Formula, Symmetry, Case, Functional, Remark, Result, measured
Cd2BeSe3, I-4m2, -, PET-OMAD-S (machine-learned potential), -, Hill shear modulus 20.87 GPa; Young's modulus (Voigt–Reuss–Hill average) 55.88 GPa; elastic stiffness constant C11 88.00 GPa; elastic stiffness constant C12 30.87 GPa; elastic stiffness constant C13 49.98 GPa; elastic stiffness constant C33 85.95 GPa, -
AlBNAs, R3m, -3% biaxial strain in the (0001) plane, GGA-PBEsol, -, Hill shear modulus 92.92 GPa; Young's modulus (Voigt–Reuss–Hill average) 238.3 GPa; elastic stiffness constant C11 362.5 GPa; elastic stiffness constant C12 107.4 GPa; elastic stiffness constant C13 81.31 GPa; elastic stiffness constant C33 376.7 GPa, -
ordered LiI0.75Cl0.25, "Pm-3m, cubic", -, GGA-PBEsol, -, "Hill shear modulus 15.65 GPa; Young's modulus (Voigt–Reuss–Hill average) 38.59 GPa; maximum zone-centre vibrational frequency of the computational cell 233.7 1/cm; Poisson's ratio (Hill) 0.233; speed of sound (longitudinal, polycrystalline) 3.405 km/s; polycrystalline transverse sound velocity 2.009 km/s", -
ZrSc3N4, "Pm-3m, cubic", -, GGA-PBEsol, -, "Hill shear modulus 177.1 GPa; Young's modulus (Voigt–Reuss–Hill average) 423.3 GPa; maximum zone-centre vibrational frequency of the computational cell 529.6 1/cm; mixing energy relative to ZrN and ScN in the Fm-3m structure -50.92 meV/atom; Poisson's ratio (Hill) 0.195; speed of sound (longitudinal, polycrystalline) 9.504 km/s", -
A15 V3Si, "Pm-3n, cubic", -, PET-OMAD-S (machine-learned potential), -, Hill shear modulus 86.02 GPa; Young's modulus (Voigt–Reuss–Hill average) 224.0 GPa; elastic stiffness constant C11 315.1 GPa; elastic stiffness constant C12 125.2 GPa; elastic stiffness constant C44 80.56 GPa; Poisson's ratio (Hill) 0.302, "Young's modulus 213 GPa (ultrasonic), C11 287.3 GPa (A15, single crystal, 298 K), C12 151 GPa (single crystal, 77 K, ultrasonic), C44 77.1 GPa (single crystal, 77 K, ultrasonic), Poisson's ratio 0.298"
graphite (C), P63/mmc, -, rev-vdW-DF2, -, Hill shear modulus 114.3 GPa; Young's modulus (Voigt–Reuss–Hill average) 277.1 GPa; elastic stiffness constant C11 1059 GPa; elastic stiffness constant C12 192.4 GPa; elastic stiffness constant C13 -5.03 GPa; elastic stiffness constant C33 43.31 GPa, "shear modulus 9.7 GPa (graphite, polycrystal, 298 K, isotropic graphite, extrapolated to zero porosity), Young's modulus 980 GPa (graphite, single crystal, whisker, along its axis), C11 1060 GPa (graphite, single crystal, 293 K), C12 180 GPa (graphite, single crystal, 293 K), C13 15 GPa (graphite, single crystal, 293 K), C33 36.5 GPa (graphite, single crystal, 293 K)"
BAlP2, "R3m, rhombohedral", -, GGA-PBEsol, -, Hill shear modulus 72.19 GPa; Young's modulus (Voigt–Reuss–Hill average) 177.2 GPa; elastic stiffness constant C11 198.2 GPa; elastic stiffness constant C12 48.24 GPa; elastic stiffness constant C13 52.95 GPa, -
GaAl2As2Sb, I-4m2, -, PET-OMAD-S+D3(BJ) (machine-learned potential), -, Hill shear modulus 32.25 GPa; Young's modulus (Voigt–Reuss–Hill average) 82.84 GPa; elastic stiffness constant C11 111.8 GPa; elastic stiffness constant C12 28.19 GPa; elastic stiffness constant C13 50.72 GPa; elastic stiffness constant C33 93.35 GPa, -
monoclinic Ga2S3, -, -, GGA-PBEsol, -, "Hill shear modulus 25.36 GPa; Young's modulus (Voigt–Reuss–Hill average) 61.56 GPa; Poisson's ratio (Hill) 0.214; speed of sound (longitudinal, polycrystalline) 4.347 km/s; polycrystalline transverse sound velocity 2.623 km/s; θ_D^el 311.8 K", -
L21 ZrCu2Al, -, -, SevenNet-l3i5 (machine-learned potential), -, Hill shear modulus 27.99 GPa; Young's modulus (Voigt–Reuss–Hill average) 78.50 GPa; elastic stiffness constant C11 161.3 GPa; elastic stiffness constant C12 120.4 GPa; elastic stiffness constant C44 34.56 GPa; Poisson's ratio (Hill) 0.402, -
BeZn3Se4, P-43m, -, LDA, -, "Hill shear modulus 34.39 GPa; Young's modulus (Voigt–Reuss–Hill average) 89.28 GPa; maximum zone-centre vibrational frequency of the computational cell 473.0 1/cm; mixing energy relative to ZnSe and BeSe in the F-43m structure 15.20 meV/atom; Poisson's ratio (Hill) 0.298; speed of sound (longitudinal, polycrystalline) 4.740 km/s", -
InI, Cmcm, at 2 GPa, PET-OMAD-S (machine-learned potential), -, "Hill shear modulus 12.66 GPa; Young's modulus (Voigt–Reuss–Hill average) 33.36 GPa; Poisson's ratio (Hill) 0.318; speed of sound (longitudinal, polycrystalline) 2.739 km/s; polycrystalline transverse sound velocity 1.416 km/s; θ_D^el 149.0 K", -
ordered InP0.5As0.5, "P3m1, trigonal", -, GGA-PBEsol, -, Hill shear modulus 28.41 GPa; Young's modulus (Voigt–Reuss–Hill average) 73.65 GPa; elastic stiffness constant C11 101.5 GPa; elastic stiffness constant C12 44.92 GPa; elastic stiffness constant C13 32.86 GPa; elastic stiffness constant C33 117.2 GPa, -
Sc2AlN3, I4/mmm, +3% uniaxial strain along [001], GGA-PBEsol, -, Hill shear modulus 159.9 GPa; Young's modulus (Voigt–Reuss–Hill average) 378.9 GPa; elastic stiffness constant C11 468.4 GPa; elastic stiffness constant C12 72.08 GPa; elastic stiffness constant C13 113.5 GPa, -
rutile SnO2, -, -, PET-OMAD-S (machine-learned potential), -, Hill shear modulus 47.88 GPa; Young's modulus (Voigt–Reuss–Hill average) 132.1 GPa; elastic stiffness constant C11 187.1 GPa; elastic stiffness constant C12 185.5 GPa; elastic stiffness constant C13 136.5 GPa; elastic stiffness constant C33 387.4 GPa, "shear modulus 101.8 GPa (rutile), Young's modulus 263 GPa (298 K), C11 261.7 GPa (single crystal), C12 177.2 GPa (single crystal), C13 155.5 GPa (cassiterite (rutile structure), 298 K), C33 449.6 GPa (single crystal)"
CaAlSiH, "P3m1, trigonal", -, GGA-PBEsol, -, Hill shear modulus 41.18 GPa; Young's modulus (Voigt–Reuss–Hill average) 99.41 GPa; elastic stiffness constant C11 157.7 GPa; elastic stiffness constant C12 52.03 GPa; elastic stiffness constant C13 27.92 GPa; elastic stiffness constant C33 54.98 GPa, -
ordered RuGe0.5Si0.5, "P4/mmm, tetragonal", -, GGA-PBEsol, -, Hill shear modulus 103.1 GPa; Young's modulus (Voigt–Reuss–Hill average) 272.7 GPa; elastic stiffness constant C11 485.7 GPa; elastic stiffness constant C12 141.7 GPa; elastic stiffness constant C13 147.2 GPa; elastic stiffness constant C33 465.5 GPa, -
Li2PdGa, F-43m, -, PET-OMAD-S (machine-learned potential), -, Hill shear modulus 27.65 GPa; Young's modulus (Voigt–Reuss–Hill average) 73.64 GPa; elastic stiffness constant C11 87.73 GPa; elastic stiffness constant C12 65.33 GPa; elastic stiffness constant C44 49.82 GPa; Poisson's ratio (Hill) 0.331, -
AuCd-type MoIr, -, -, PET-OMAD-S (machine-learned potential), -, "Hill shear modulus 159.7 GPa; Young's modulus (Voigt–Reuss–Hill average) 408.2 GPa; Poisson's ratio (Hill) 0.278; speed of sound (longitudinal, polycrystalline) 5.615 km/s; polycrystalline transverse sound velocity 3.114 km/s; θ_D^el 423.3 K", -
AlBN2, P3m1, -, GGA-PBEsol, -, Hill shear modulus 141.5 GPa; Young's modulus (Voigt–Reuss–Hill average) 357.7 GPa; elastic stiffness constant C11 434.0 GPa; elastic stiffness constant C12 161.9 GPa; elastic stiffness constant C13 114.5 GPa, -
AlB2-type YB2, P6/mmm, -, r²SCAN, doubtful, "Hill shear modulus 157.4 GPa; Poisson's ratio (Hill) 0.142; speed of sound (longitudinal, polycrystalline) 8.652 km/s; polycrystalline transverse sound velocity 5.590 km/s; θ_D^el 794.6 K", -
ordered In0.5Al0.5N, "P3m1, trigonal", -, PET-OMAD-S (machine-learned potential), -, Hill shear modulus 70.64 GPa; Young's modulus (Voigt–Reuss–Hill average) 184.6 GPa; elastic stiffness constant C11 252.6 GPa; elastic stiffness constant C12 115.1 GPa; elastic stiffness constant C13 94.34 GPa; elastic stiffness constant C33 325.2 GPa, -
LaRh2Si2, "I4/mmm, tetragonal", -, PET-OMAD-S (machine-learned potential), -, Hill shear modulus 75.08 GPa; Young's modulus (Voigt–Reuss–Hill average) 189.2 GPa; elastic stiffness constant C11 224.2 GPa; elastic stiffness constant C12 113.0 GPa; elastic stiffness constant C13 90.18 GPa; elastic stiffness constant C33 167.4 GPa, -
rocksalt ZrC, -, at 8 GPa, PET-OMAD-S (machine-learned potential), -, Hill shear modulus 152.4 GPa; Young's modulus (Voigt–Reuss–Hill average) 376.5 GPa; elastic stiffness constant C11 540.6 GPa; elastic stiffness constant C12 85.06 GPa; elastic stiffness constant C44 115.9 GPa; Poisson's ratio (Hill) 0.235, "ZrC (Fm-3m) at ambient pressure: shear modulus 172 GPa (single crystal, 298 K, carbon-deficient, C/Zr 0.94-0.89), C11 472 GPa (single crystal, 298 K, carbon-deficient, ZrC0.89 to ZrC0.94), C12 100 GPa (roughly, at room temperature, from phonon dispersion curves), Poisson's ratio 0.191; ZrC (cubic, Fm-3m) at ambient pressure: Young's modulus 407 GPa (polycrystal, 293 K); ZrC (rock salt, Fm-3m) at ambient pressure: C44 159 GPa (single crystal)"
alpha-BeO, -, -, GGA-PBEsol, -, Hill shear modulus 154.1 GPa; Young's modulus (Voigt–Reuss–Hill average) 373.8 GPa; elastic stiffness constant C11 435.9 GPa; elastic stiffness constant C12 125.5 GPa; elastic stiffness constant C13 89.37 GPa, "shear modulus 165.33 GPa (wurtzite, 298 K, Hill average of single-crystal elastic constants, ultrasonic pulse), Young's modulus 400 GPa (ceramic, hot pressed), C11 460.6 GPa (wurtzite, single crystal, 298 K, adiabatic), C12 127 GPa (bromellite), C13 82 GPa (from X-ray data)"
otavite (CdCO3), -, -, PET-OMAD-S (machine-learned potential), -, Hill shear modulus 35.62 GPa; Young's modulus (Voigt–Reuss–Hill average) 95.53 GPa; elastic stiffness constant C11 186.0 GPa; elastic stiffness constant C12 97.00 GPa; elastic stiffness constant C13 75.86 GPa; elastic stiffness constant C33 98.82 GPa, -
ordered PdGe0.5Si0.5, "Pmm2, orthorhombic", -, MACE-MPA-0 (machine-learned potential), -, Hill shear modulus 41.46 GPa; Young's modulus (Voigt–Reuss–Hill average) 111.8 GPa; elastic stiffness constant C11 137.3 GPa; elastic stiffness constant C12 112.5 GPa; elastic stiffness constant C13 93.30 GPa; elastic stiffness constant C33 259.5 GPa, -
GaBPSb, "P3m1, trigonal", -4.5% uniaxial strain along [0001], GGA-PBEsol, -, Hill shear modulus 64.60 GPa; Young's modulus (Voigt–Reuss–Hill average) 161.3 GPa; elastic stiffness constant C11 199.2 GPa; elastic stiffness constant C12 56.14 GPa; elastic stiffness constant C13 43.85 GPa, -
CdCS3, R-3c, -, SevenNet-l3i5 (machine-learned potential), -, Hill shear modulus 8.24 GPa; Young's modulus (Voigt–Reuss–Hill average) 23.37 GPa; elastic stiffness constant C11 71.71 GPa; elastic stiffness constant C12 50.07 GPa; elastic stiffness constant C13 36.76 GPa; elastic stiffness constant C33 50.31 GPa, -
TiTaC2, "P4/mmm, tetragonal", -, MACE-MPA-0 (machine-learned potential), -, Hill shear modulus 224.8 GPa; Young's modulus (Voigt–Reuss–Hill average) 547.1 GPa; elastic stiffness constant C11 606.5 GPa; elastic stiffness constant C12 218.6 GPa; elastic stiffness constant C13 138.8 GPa; elastic stiffness constant C33 693.2 GPa, -
B2 YZn, Pm-3m, -, GGA-PBEsol, -, Hill shear modulus 35.08 GPa; Young's modulus (Voigt–Reuss–Hill average) 89.55 GPa; elastic stiffness constant C11 96.75 GPa; elastic stiffness constant C12 51.67 GPa; elastic stiffness constant C44 47.20 GPa; Poisson's ratio (Hill) 0.276, "C11 94 GPa, C12 46.5 GPa (single crystal, single-crystal measurement), C44 47.3 GPa (single crystal, single-crystal measurement)"
WC-type ZrS, "P-6m2, hexagonal", -, PET-OMAD-S (machine-learned potential), -, Hill shear modulus 94.81 GPa; Young's modulus (Voigt–Reuss–Hill average) 232.3 GPa; elastic stiffness constant C11 228.1 GPa; elastic stiffness constant C12 76.30 GPa; elastic stiffness constant C13 95.52 GPa; elastic stiffness constant C33 289.0 GPa, -